* VPtGa [Cmcm]: PBEsol average volume per atom 14.2 Å³/atom
* ZrTiPd2Si2 [R3m]: OFR2 average volume per atom 17.4 Å³/atom
* NaBa4Ta3O12 [#229]: HSE06 average volume per atom 14.2 Å³/atom
* Y6Rh2Al5SnGe4 [#38]: SevenNet-l3i5 (machine-learned potential) average volume per atom 20.1 Å³/atom
* BaIr [#166]: PBEsol average volume per atom 36.0 Å³/atom
* Al2BiSbO8 [#71]: MACE-MPA-0 (machine-learned potential) average volume per atom 11.1 Å³/atom
* HgZn4S3Se2 [Imm2], -1.2% biaxial strain in the (100) plane: Stillinger-Weber (force field) average volume per atom 21.8 Å³/atom
* LiSc2BiO6 [#146], (0001) biaxial strain, ε = -2.25%: PET-OMAD-S (machine-learned potential) average volume per atom 11.6 Å³/atom
* Pb7SiC4 [#156], pressurized to 2 GPa: r2SCAN+rVV10 average volume per atom 23.0 Å³/atom
* NbW2MoS8 [#156], uniaxially strained by +1.2% along [1-100]: GFN1-xTB (tight binding) (remark: doubtful: it relaxed to a cell whose proportions differ from the given one's by over 8%) average volume per atom 17.1 Å³/atom
* ordered SnSe0.75S0.25 [#5]: HSE06 average volume per atom 27.8 Å³/atom
* C16H30Si2 [#2]: HSE06+D3(BJ) average volume per atom 9.2 Å³/atom; vs measured: volume = 9.78 Å³/atom (178 K, diffraction)
* rock-salt UAs: r2SCAN average volume per atom 26.3 Å³/atom; vs measured: volume = 23.96 Å³/atom (diffraction)
* Pd5Au2Cu [#139], uniaxially strained by +2.25% along [100]: PBEsol average volume per atom 14.9 Å³/atom
* wolframite-type ZnWO4, (010) biaxial strain, ε = +2%: r2SCAN average volume per atom 11.2 Å³/atom; vs measured: unstrained ZnWO4 (P2/c): volume = 11.03 Å³/atom (diffraction)
* MnSbS2Br [#12], (001) biaxial strain, ε = -2%: PBEsol average volume per atom 21.5 Å³/atom; vs measured: unstrained MnSbS2Br (C2/m): volume = 23.38 Å³/atom (diffraction)
* Nb4Fe2NiPtSn4 [I-4]: MACE-MPA-0 (machine-learned potential) average volume per atom 18.3 Å³/atom
* Ti4Pt5Al [#123]: PBEsol average volume per atom 14.8 Å³/atom
* MgCdZn4O6 [#143], (0001) biaxial strain, ε = -1.5%: MACE-MPA-0 (machine-learned potential) average volume per atom 12.8 Å³/atom
* HfCdGa2 [#123]: r2SCAN average volume per atom 17.9 Å³/atom
* AgZr3C2 [#194]: r2SCAN average volume per atom 16.0 Å³/atom
* ErP [#194]: PET-OMat-S (machine-learned potential) average volume per atom 23.0 Å³/atom
* TiAgAl [#194]: r2SCAN average volume per atom 16.5 Å³/atom
* BaLaCuS3 [Cmcm]: MACE-MPA-0 (machine-learned potential) average volume per atom 25.5 Å³/atom
* Mg4HgPbSe4Te2 [#8], (010) biaxial strain, ε = -1.5%: CHGNet 0.3.0 (machine-learned potential) average volume per atom 31.0 Å³/atom
* Mo3SSe5 [#8], (001) biaxial strain, ε = +0.75%: MACE-MPA-0+D3(BJ) (machine-learned potential) average volume per atom 20.0 Å³/atom
* PdNb2O6 [C2/m]: PBEsol average volume per atom 12.4 Å³/atom
* Cd4Sb2S [#139]: r2SCAN average volume per atom 27.8 Å³/atom
* Ag2CuAsS4 [Aem2]: r2SCAN average volume per atom 21.0 Å³/atom
* ScI3 [#176]: r2SCAN average volume per atom 45.5 Å³/atom
* La2Sc3LuO9 [P3m1]: BEEF-vdW average volume per atom 13.5 Å³/atom
* Na2TlPO4 [#121]: HSE06 average volume per atom 14.8 Å³/atom